wolframite-type NiWO₄, (010) biaxial strain, ε = +0.75% by PBEsol (remark: not the ground state) => cell volume per atom 10.5 Å³/atom [observed: unstrained NiWO4 (P2/c): volume = 10.65 Å³/atom (diffraction)]
ScAgSn₂ (P4/mmm, no. 123) by LDA (remark: doubtful: it includes the strain energy of another functional's geometry) => enthalpy of formation -0.41 eV atom⁻¹